compound & symmetry & system & method & remark & result & experiment \\
\hline
Ac3SbSe2 & P63/mmc, #194 & - & r2SCAN+rVV10 & - & E_f -1.93 eV/atom & - \\
MnO(OH) & Pmn21, #31 & - & r2SCAN+U+rVV10 & - & largest local moment 3.31 μB; saturation magnetization 0.00 T; energy advantage of parallel spin alignment over the best alternative arrangement -33 meV per magnetic atom & - \\
CmWO3N & Cc, #9 & - & r2SCAN+rVV10 & - & V/N 13.3 Å^3/atom & - \\
CaIrSn2 & Cmcm, #63 & - & PBE & - & V/N 22.8 Å^3/atom & - \\
cubic BaF2 & - & - & r2SCAN0 & - & theoretical band gap 9.89 eV & band gap 10.6 eV (probably a direct gap, at 298 K, by two-photon absorption) \\
La5Bi4I & P-3m1 & - & the learned potential PET-MAD, at its own relaxed structure and not DFT's & - & mean atomic volume of the MLFF-optimized structure 38.18 Å^3/atom; E_f (MLIP energies, MLIP-relaxed geometries) -1.265 eV/atom; energy relative to competing phases from a machine-learning potential at its own optimized geometries 81 meV atom⁻¹ & - \\
CrNi8Ga & P4/m, #83 & - & r2SCAN+rVV10 & - & E_f -0.07 eV/atom & - \\
Li2FeS2 & P21/m, #11 & - & r2SCAN & - & crystal density 2.71 g/cm³; formation energy ΔE_cp relative to the most competing phases 23 meV atom⁻¹; crystal binding energy relative to isolated atoms 3.85 eV/atom & - \\
Os3Ge4As3 & I4mm, #107 & - & r2SCAN & - & theoretical band gap 0.00 eV & - \\
ZnHfTeO6 & P312 & - & DD-r2SCANH with spin-orbit coupling & - & DD-r²SCANH direct–fundamental gap difference E_g,dir − E_g 0.40 eV & - \\
Cu2GaBS4 & I-42m, #121 & - & r2SCAN & - & crystal density 4.30 g/cm³; crystal binding energy relative to isolated atoms 4.12 eV/atom & - \\
KSrSb & P63/mmc, #194 & - & HSE06 & - & theoretical minimum vertical gap between the valence and conduction bands 1.12 eV & - \\
CaCo2Sb2 & P4/nmm, #129 & - & PBE & - & total magnetic moment per atom 0.00 Bohr magnetons per atom & - \\
LaCrS3 & Pnma & - & r2SCAN & - & average voltage vs. Li down to 0.05 V 1.23 V; gravimetric Li capacity (0.05 V lower cut-off) 373 mAh/g; volume expansion on discharge to 0.05 V vs. Li metal 57 % & - \\
LuAuO2 & R-3m, #166 & - & HSE06 & - & total magnetic moment per atom 0.00 Bohr magnetons per atom & - \\
RbLuF4 & R-3m, #166 & - & r2SCAN & - & E_f -3.91 eV/atom & - \\
Cd3As2 & I-42d, #122 & - & r2SCAN+rVV10 & - & E_f -0.10 eV/atom & Cd3As2 (tetragonal, I41/acd): formation enthalpy -38.1 kJ/mol (298 K) \\
Tl2GaAlSe4 & P-4m2, #115 & - & r2SCAN+rVV10 & - & V/N 25.8 Å^3/atom & - \\
CaNiIn4 & Cmcm, #63 & - & r2SCAN & - & V/N 22.4 Å^3/atom & volume 22.13 Å³/atom (diffraction) \\
LaSCl & Pnma, #62 & - & PBE & - & crystal density 4.52 g/cm³; formation energy ΔE_cp relative to the most competing phases 56 meV atom⁻¹; crystal binding energy relative to isolated atoms 5.20 eV/atom & LaSCl (orthorhombic, α-CeSI type, Pbca): density 4.16 g/cm³ (X-ray density, X-ray powder diffraction) \\
Fe2CrBr6 & Pnnm, #58 & - & a study of an altermagnet's splitting in HSE06 (with r2SCAN+U+rVV10's k-mesh correction) & from a coarse k-mesh & mean altermagnetic spin-splitting energy calculated with the HSE06 hybrid functional 0.071 eV & - \\
SrCaVN3 & C2/c & no spin & r2SCAN & - & V/N 14.9 Å^3/atom & - \\
AlVO3 & R3c & - & r2SCAN+rVV10 & - & largest local moment 1.54 μB; saturation magnetization 0.50 T; energy advantage of parallel spin alignment over the best alternative arrangement 11 meV per magnetic atom & - \\
RbCd2Bi2 & I4/mmm, #139 & - & r2SCAN & - & E_f -0.27 eV/atom & - \\